According to DFT (r2SCAN), CuIn (P6/mmm) has a D(E) averaged from about 0.2 eV below to about 0.2 eV above EF of 0.316 states/eV per atom.
According to WC, LaAgF4 (P4/mmm) has a mean atomic volume of 16 Å³ per atom.
At the PET-OMat-S (machine-learned potential) level, CrSi2 (P4/mmm) (remark: not the ground state; without LO-TO splitting) shows a highest-frequency Γ mode without LO–TO splitting of 457 cm⁻¹. Experiment gives CrSi2 (P6422) a highest zone-centre phonon of 456 cm⁻¹ (single crystal, 295 K, circularly polarised Raman).
At the PET-OMat-S (machine-learned potential) level, SrCa3Ag6In2 (Pm) shows a formation enthalpy of -0.3 eV atom⁻¹.
According to DFT (r2SCAN), Na2PdC2 (P-3m1) has a mean atomic volume of 18 Å³ per atom.
At the DFT (r2SCAN) level, Cd2Si3GeO10 (P-1) shows a formation enthalpy of -2.3 eV atom⁻¹.
At the vdW-DF3-opt2 level, 4H-ZnS (P63mc) (+1.2% uniaxial strain along [11-20]) shows an energy difference ΔE with respect to the unstrained lattice of 0.577 meV per atom and a uniaxial stress (tension positive) of 1.058 GPa.
At the DFT-PBEsol level, LaNi3Cu2 (Cmmm) (remark: without LO-TO splitting) shows a highest-frequency Γ mode without LO–TO splitting of 291 cm⁻¹.
At the PET-OMAD-S (machine-learned potential) level, TaWSi2As2 (P4mm) shows a mean atomic volume of 15 Å³ per atom.
At the hybrid DFT (HSE06) level, Sr4Ga6O12Te (I-43m) shows a wavenumber of the lowest-lying optical phonon at the Brillouin zone centre (negative if imaginary) of -25.75 cm⁻¹.
According to DFT (r2SCAN), rhombohedral AlF3 has a formation enthalpy of -3.9 eV atom⁻¹. When AlF3 (R-3c) is measured, the formation enthalpy is -1510 kJ/mol (trigonal, 298.15 K).
At the hybrid DFT (HSE06) level, SnGe5 (Imm2) (remark: doubtful) shows a calculated smallest direct gap of 0.203 eV.